DFT results

Crystal; Space group; System; expt.; Theory; Average volume per atom [Å3/atom]
monoclinic As2C2F12N2Te4; P2_1/c, no. 14; at 2 GPa; -; BEEF-vdW; 18.3
tetragonal As2Mg4N; I4/mmm, no. 139; -; -; PBEsol; 16.8
trigonal CNb2; P-3m1, no. 164; -; -; HSEsol; 13.7
tetragonal CHf4N4W; I4mm, no. 107; -; -; MS0; 11.3
monoclinic HfSSe3Sn; Cm, no. 8; -; -; rev-vdW-DF2; 25.2
orthorhombic Ga2In2SeTe3; Fmm2, no. 42; -; -; PBEsol; 27.4
trigonal CoCrF6Rb; P312, no. 149; -; -; PBEsol; 16.1
Sr3Ga2Cu2O5Se2; I4/mmm; +1% uniaxial strain along [100]; -; SevenNet-l3i5 (machine-learned potential); 15.5
tetragonal AlFe4Si3; P4/mmm, no. 123; -2.4% biaxial strain in the (100) plane; -; MS-PBEl; 10.1
monoclinic Co4In2LaY2; C2/m, no. 12; -; -; PBEsol; 19.2
orthorhombic CuMo; Pmma, no. 51; -; -; r2SCAN; 13.7
Ga3Al2N4Sb; Cm; -; -; r2SCAN; 13.4
rhombohedral Bi2Cu3KRb2; R-3m, no. 166; -; -; r2SCAN; 31.7
alpha-cristobalite GeO2; P41212; +2% uniaxial strain along [100]; unstrained GeO2 (P42/mnm): volume 9.22 Å³/atom (diffraction); r2SCAN; 14.9
orthorhombic Ag2GeSiTe4; Aem2, no. 39; -; -; r2SCAN; 32.3
tetragonal Pt2TaV; P4/mmm, no. 123; -; -; r2SCAN; 15.2